Formula & Symmetry & Case & observed & Functional & Remark & Result \\
\hline
Ta$_2$W$_3$Mo$_2$ & - & (10$\bar{1}$1)-oriented slab, thickness t ≈ 11 Å (ordered-cell indices), Ti substitution at the outermost Ta sites & - & HSE06 hybrid DFT & - & DOS within ~0.2 eV of E$_F$ 0.548 states/eV per atom \\
Ba2AuN2 & C2/c & (010) surface, 8.5 Å film & - & DFT (PBEsol) & - & surface energy per unit area 0.55 J m-2 \\
monoclinic Pb$_2$ZrTiO$_6$ & Cm, monoclinic & N$_{O}$ defect (next to 2 Zr), substitution level 1/18 & - & r2SCAN+rVV10 & - & net spin magnetization integrated over the cell 1 Bohr magnetons; largest local magnetic moment (spin contribution) 0.683 Bohr magnetons \\
monoclinic CrCo$_5$ & Cm, monoclinic & - & - & optB88-vdW & doubtful: it includes the strain energy of another functional's geometry & heat of formation 0.05 eV/atom \\
BaTiO3 & P21/m & Sc substituting for Ba, 1 in 6 & undoped BaTiO3 (tetragonal, P4mm): band gap = 3.2 eV (approximate) & DFT (PBEsol) & - & calculated maximum gap around the Fermi energy 3.611 eV; calculated energy gap between occupied and unoccupied states 0.276 eV \\
CaNi4Al8 & C2/m & neutral Ca-on-Ni antisite, 26-atom cell & - & r2SCAN-L & - & DOS within ~0.4 eV of E$_F$ 0.336 states/eV per atom \\
Mg2RuH6 & Fm-3m & (111) surface, 11.4 Å film & - & SCAN & - & ionization energy 5.57 eV \\
La2Rh3ZnSi4 & P-4m2 & Au substituting for Rh (5-fold site), 1 in 12 & - & HSE06 hybrid DFT & - & DOS within ~0.4 eV of E$_F$ 0.427 states/eV per atom \\
rhombohedral Co$_5$Te$_6$(10$\bar{1}$1) surface & R$\bar{3}$, rhombohedral & 10.8 Å thin film & - & DFT (PBEsol) & - & DOS within ~0.2 eV of E$_F$ 0.850 states/eV per atom \\
orthorhombic Si$_2$CGe & Pmc2$_1$, orthorhombic & - & - & DFT-LDA & - & DOS within ~0.4 eV of E$_F$ 0.087 states/eV per atom \\
D022 NbAl$_3$ & - & Zr$_{Al}$ defect (site 1 of 2), substitution level 1/27 & - & r2SCAN+D3(BJ)-ATM+SOC & - & substitution energy 1.01 eV \\
orthorhombic Ba$_2$In$_2$O$_5$ & Ima2, orthorhombic & Tl$_{In}$ defect (4-fold site), dopant: Tl, 25% & Ba2In2O5 (Ima2): optical gap = 2.94 eV (at an unstated temperature, by diffuse reflectance spectroscopy, on a polycrystal) & r2SCAN meta-GGA & - & calculated maximum gap around the Fermi energy 0.953 eV; calculated energy gap between occupied and unoccupied states 0.953 eV \\
orthorhombic DySBr & Pmmn, orthorhombic & ultrathin sheet, 1 ML & - & rVV10 & - & largest local magnetic moment (spin contribution) 4.842 Bohr magnetons \\
Y3Rh2ZnAu2 & Ama2 & - & - & PET-OMAD-S (machine-learned potential) & - & G$_H$ 36.09 GPa; VRH Young's modulus 96.86 GPa; highest zone-center phonon frequency of the computed cell 206.1 cm⁻¹; alloy formation enthalpy from the P$\bar{6}$2m parent compounds Y$_3$Rh$_2$Au$_3$ and Y$_3$Rh$_2$Zn$_3$ -15.33 meV/atom; ν$_H$ 0.342; polycrystalline longitudinal sound velocity 3.935 km/s \\
RbKCaH4 & I4mm & (100) surface, 8.8 Å film & - & HSE12s & - & calculated band gap 4.01 eV \\
hexagonal ZrIrP(10$\bar{1}$0) surface & P$\bar{6}$2m, hexagonal & 16.6 Å thin film & - & rev-vdW-DF2 & doubtful: it includes the strain energy of another functional's geometry & surface energy per unit area 2.38 J m-2 \\